Simulation summary

Within DFT-PBEsol, V4AgLuO12 (P-1) is found to have an atomic volume of 14.6 Å^3/atom.
Within DFT-PBE, SnGe (C2/m) (+3% biaxial strain in the (010) plane) is found to have an atomic volume of 24.2 Å^3/atom.
Within GFN1-xTB (tight binding), ZnCu7 (P2/m) (ε_biax = +1.6% in the (001) plane) is found to have an atomic volume of 14.8 Å^3/atom.
Within DFT (r2SCAN), B2 GdAg (Pm-3m) is found to have an atomic volume of 24.3 Å^3/atom. As measured, it has a volume of 24.51 Å³/atom (diffraction).
WSTe (P-3m1) (ε_biax = -2.25% in the (0001) plane) was studied in PBE+D3(BJ), where its atomic volume equals 19.9 Å^3/atom.
Within PET-OMat-S (machine-learned potential), GaCuSSe (Cc) is found to have an atomic volume of 20.8 Å^3/atom.
Within rigid-ion Morse (force field), Ba2ZrTiO6 (P4/mmm) (at 8 GPa) is found to have an atomic volume of 13.3 Å^3/atom.
Within PET-OMat-S (machine-learned potential), HgCdTe2 (P4/mmm) (uniaxial [001] strain of +1.5%) is found to have an atomic volume of 29.2 Å^3/atom.
Ru2CaSrO6 (P4/mmm) (pressure: 12 GPa) was studied in MACE-MPA-0 (machine-learned potential), where its atomic volume equals 11.7 Å^3/atom.
Within MACE-MPA-0 (machine-learned potential), α′-V2NaO5 (initial space group: Pmn21) is found to have an atomic volume of 13.5 Å^3/atom. Experiment gives it a volume of 12.12 Å³/atom (diffraction).
Within SevenNet-l3i5 (machine-learned potential), thorianite (ThO2) (ε_biax = -2% in the (001) plane) is found to have an atomic volume of 14.4 Å^3/atom. Experiment gives unstrained ThO2 (Fm-3m) a volume of 14.57 Å³/atom (diffraction).
Within DFT-PBEsol, cubic ZrCaO3 (Pm-3m) is found to have an atomic volume of 13.8 Å^3/atom. In the lab, ZrCaO3 (Pm-3m) shows a volume of 12.99 Å³/atom (diffraction).
Within DFT-PBE, WS3 (P6/mmm) is found to have an atomic volume of 27.8 Å^3/atom.
Within DFT (r2SCAN), ScPO4 (I-4) is found to have an atomic volume of 21.7 Å^3/atom. Measurements on ScPO4 (I41/amd) find a volume of 10.50 Å³/atom (diffraction).
BaSe2 (I4/mmm) was studied in PET-OMAD-S+D3(BJ) (machine-learned potential), where its atomic volume equals 29.3 Å^3/atom. Experimentally, BaSe2 (C2/c) has a volume of 33.10 Å³/atom (diffraction).
α-Ga2O3 (R-3c) (uniaxial [11-20] strain of +1.2%) was studied in PET-OMAD-S (machine-learned potential), where its atomic volume equals 9.8 Å^3/atom. In the lab, unstrained Ga2O3 (C2/m) shows a volume of 10.44 Å³/atom (273 K, diffraction).
Ag2As2S3Te3 (Cm) (ε_biax = +0.5% in the (001) plane) was studied in DFT-PBE, where its atomic volume equals 30.9 Å^3/atom.
Within rigid-ion Morse (force field), SnTi2Ba3O9 (Pmm2) (uniaxial [010] strain of +1.5%) (remark: doubtful) is found to have an atomic volume of 13.3 Å^3/atom.
Within EAM (force field), Ni4PtPd2Fe (P4mm) (uniaxial [001] strain of +1.5%) is found to have an atomic volume of 12.4 Å^3/atom.
hexagonal close-packed Al was studied in PET-OMAD-S (machine-learned potential), where its atomic volume equals 16.3 Å^3/atom. Experiment gives Al (Fm-3m) a volume of 16.41 Å³/atom (diffraction).
Within EAM (force field), CuAgCo2 (P2/m) (ε_biax = +0.75% in the (001) plane) is found to have an atomic volume of 13.2 Å^3/atom.
Within DFT-PBEsol, Pt8SiGe3 (P-6m2) (pressure: 2.5 GPa) is found to have an atomic volume of 15.0 Å^3/atom.
Within DFT-PBEsol, Lu2InGaO6 (P-6m2) is found to have an atomic volume of 12.9 Å^3/atom.
cubic TiBaO3 (Pm-3m) was studied in DFT (r2SCAN), where its atomic volume equals 12.8 Å^3/atom. As measured, it has a volume of 13.61 Å³/atom (diffraction).
Within PET-OMat-S (machine-learned potential), Zn5S3Te2 (C2) (uniaxial [010] strain of +3%) is found to have an atomic volume of 23.8 Å^3/atom.
Within PBEsol+D3(BJ), InCaRbP2 (P-4m2) (ε_biax = +1.2% in the (001) plane) is found to have an atomic volume of 32.1 Å^3/atom.
Within PET-OMat-S (machine-learned potential), VAlBa2Se6 (P4/mmm) is found to have an atomic volume of 25.6 Å^3/atom.
Within DFT-PBE, Ti2NbHfO8 (Cm) (ε_biax = -0.75% in the (001) plane) is found to have an atomic volume of 13.2 Å^3/atom.
Within DFT (r2SCAN), Ti3W3Ir2 (Pmm2) (-1.2% biaxial strain in the (001) plane) is found to have an atomic volume of 15.2 Å^3/atom.
W6YP4Cl4 (P-1) (uniaxial [010] strain of -2.4%) was studied in DFT-PBE, where its atomic volume equals 18.5 Å^3/atom.
Al2Ga2P3As (Pm) (+0.8% uniaxial strain along [100]) was studied in GFN1-xTB (tight binding), where its atomic volume equals 22.2 Å^3/atom.
Within AM05, B1 RbBr is found to have an atomic volume of 42.4 Å^3/atom. When it is measured, the volume is 40.65 Å³/atom (diffraction).